Task: estimate the M06 result for Rb2K2AgAuP2 [Pm] (biaxial ε_∥ = +1.5%, (010) plane).
Answer: calculated lowest direct band-gap energy E_dir 2.484 eV

Q: What does LDA give for ordered Cd0.5Zn0.5S [P3m1]?
A: The calculated lowest direct band-gap energy E_dir is 1.130 eV.

As measured, unstrained La2Sn2O7 (cubic, Fd-3m) has an optical gap of 3.93 eV (hydrothermal powder, 13 nm crystallites, from absorption edge, UV-vis diffuse reflectance).
Task: estimate the PBE0 result for La2Sn2O7 [Fd-3m] ([001]–[110] shear strain: +2.25%).
Answer: calculated lowest direct band-gap energy E_dir 5.192 eV

Measurements on SnO2 (rutile, P42/mnm) find a band gap of 3.6 eV (direct, low temperature).
Q: What does mBJ give for SnO2 [I4/m]?
A: The calculated lowest direct band-gap energy E_dir is 3.739 eV.

Task: estimate the HSE result for Ca2LaInCu2Se6 [Pm].
Answer: calculated lowest direct band-gap energy E_dir 1.170 eV

Task: estimate the HSE result for KMgBiI6 [P312].
Answer: calculated lowest direct band-gap energy E_dir 3.624 eV

Task: estimate the r²SCANh result for C10H6N2Se2 [P-1].
Answer: calculated lowest direct band-gap energy E_dir 0.824 eV

In the lab, unstrained Pb9Sb8S21 (C2/c) shows a band gap of 1.5 eV (powder, diffuse reflectance absorption edge).
Task: estimate the DD-RSH-CAM result for Pb9Sb8S21 [C2/c] ([100]–[010] shear strain: +1.12%).
Answer: calculated lowest direct band-gap energy E_dir 2.296 eV

Task: estimate the evGW0@r²SCAN result for ScGe2SbTe5 [P3m1] (at 1 GPa) (remark: doubtful).
Answer: calculated lowest direct band-gap energy E_dir 0.536 eV

Task: estimate the GW (G0W0@PBE) result for B2PAs [P3m1] (biaxial ε_∥ = -1.2%, (0001) plane).
Answer: calculated lowest direct band-gap energy E_dir 3.332 eV

In experiments on B (amorphous), the smallest direct gap is 1.38 eV (film, from spectral dependence of imaginary permittivity, optical constants).
Q: What does r²SCAN give for alpha-B [R-3m] (+2.4% biaxial strain parallel to (11-20), zero out-of-plane strain)?
A: The calculated lowest direct band-gap energy E_dir is 2.170 eV.

Q: What does HSE give for ordered Cd0.2Hg0.6Mg0.2Se [R3m] (at 1.5 GPa)?
A: The calculated lowest direct band-gap energy E_dir is 0.520 eV.